Calculated properties

[LDA] CrNbN in P4/nmm: volume = 10.9 Å3/atom [measured: volume 11.36 Å³/atom (diffraction)]
[LDA] Ba4PO in P2/m: density of states within about 0.2 eV of the Fermi energy = 0.787 states/eV per atom, free-carrier plasma energy averaged over all directions = 2.204 eV, direction-averaged resistivity scaling figure of merit (ρ_0λ) = 35.56 10⁻¹⁶ Ω m²
[r2SCAN+rVV10] PdPt2 in I4/mmm: volume = 15.1 Å3/atom
[HSE06] wurtzite CdTe: calculated energy gap = 1.55 eV [measured: CdTe (wurtzite, P63mc): band gap 1.53 eV (nanostructure, micro-photoluminescence)]
[LDA] ZrPbO3 in P21/m: volume = 13.3 Å3/atom [measured: ZrPbO3 (Pbam): volume 14.27 Å³/atom (100 K, diffraction)]
[PBEsol] ordered In0.8Al0.2Sb in I-4: lowest zone-center optical phonon frequency (negative if imaginary) = 48.34 cm⁻¹, κ_l,avg (300 K) = 8.699 W/m·K, in-plane (⊥ c) lattice thermal conductivity at 300 K = 8.827 W/m·K, κ_ph ∥ c at 300 K = 8.442 W/m·K, orientation-averaged phonon thermal conductivity at 300 K for isotopically pure material = 8.736 W/m·K
[PBEsol] RuV2TiN2 in Imm2: E_form = -0.88 eV/atom
[TM] ZnBe3S2Se2 in R3m, -4.5% biaxial strain in the (0001) plane: calculated energy gap = 0.85 eV
[LDA] SrC2 in C2/m: volume = 18.0 Å3/atom [measured: SrC2 (I4/mmm): volume 19.09 Å³/atom (diffraction)]
[optB86b-vdW] ordered Zr0.25Ti0.75TaSi in Amm2 (remark: doubtful: it includes the strain energy of another functional's geometry): E_form = -0.56 eV/atom
[HSE06] FeInPbF6 in P3m1: highest spin magnetic moment among all atomic sites = 4.224 μB
[HSE06] Sn2La2S3OCl2 in Pm: E_form = -1.84 eV/atom
[PBEsol] Zn2HgBeTe4 in I-4: bulk modulus B = 50 GPa
[PBEsol] Y2TiRh3 in P4/mmm: E_form = -0.74 eV/atom
[LDA] TiRuAu2 in P4/mmm: volume = 15.0 Å3/atom
[PBEsol] Cs2SrOsO6 in Fm-3m: Poisson's ratio (Voigt–Reuss–Hill average) = 0.280, longitudinal acoustic velocity (polycrystalline average) = 4.491 km/s, v_t (polycrystal) = 2.481 km/s, θ_D^el = 323.4 K
[LDA] ordered PbSnS1.5Se0.5 in R-3m, -4.5% uniaxial strain along [0001]: elastic strain energy = 8.379 meV atom⁻¹, uniaxial stress (tension positive) = -2.242 GPa
[PET-OMAD-S (machine-learned potential)] La2AlSi in Amm2: E_form = -0.57 eV/atom
[r2SCAN] CuCsSe in Cmcm: CBM effective mass = 0.38 m0
[HSE06] Al4BAs3Sb2 in R3m, at 2 GPa: calculated energy gap = 0.00 eV
[HSE06] HfSrBaS4 in P21/m: calculated energy gap = 3.43 eV
[HSE12s+SOC] ordered Zr0.5Ti0.5CoCuIn in P-4m2: density of states within about 0.2 eV of the Fermi energy = 0.408 states/eV per atom
[MS1] CuZnHgBTe4 in I-4 (remark: doubtful: it includes the strain energy of another functional's geometry): E_form = -0.09 eV/atom
[PBEsol] PbZrHf2O8 in I-4: θ_D^el = 345.5 K
[PBEsol] Ga3P2Sb in Imm2: Voigt–Reuss–Hill shear modulus = 44.03 GPa, VRH Young's modulus = 109.5 GPa, Poisson's ratio (Voigt–Reuss–Hill average) = 0.243, Vickers hardness predicted by an empirical model = 6.649 GPa, longitudinal acoustic velocity (polycrystalline average) = 5.193 km/s
[HSE06] IrLiS2 in R-3m: calculated minimum vertical band gap = 2.278 eV
[HSEsol] Au6PdHg in I4/mmm (remark: doubtful): density of states within about 0.2 eV of the Fermi energy = 0.272 states/eV per atom
[r2SCAN+SOC] PdPtAgZn in I4/mmm: volume = 15.0 Å3/atom
[r2SCAN] Cu2Ir in P-3m1: lowest zone-center optical phonon frequency (negative if imaginary) = 90.67 cm⁻¹, phonon contribution to the basal-plane electrical resistivity at 300 K = 10.60 micro-ohm cm, ρ_c (phonon-limited, 300 K) = 8.467 micro-ohm cm, λ_ep = 0.334, electron MFP at 300 K = 9.700 nm
[r2SCAN+D3(BJ)] AlTe in R3m, at 8 GPa: relative change in volume ΔV/V_0 = -16.54 %
[HSE06] MoPt2-type Ni2V: density of states within about 0.2 eV of the Fermi energy = 0.601 states/eV per atom, mean Fermi velocity ⟨v_F⟩ = 5.011 10⁵ m/s
[r2SCAN+D3(BJ)] HP1-SiS2: volume = 22.8 Å3/atom [measured: SiS2 (I-42d): volume 21.34 Å³/atom (diffraction)]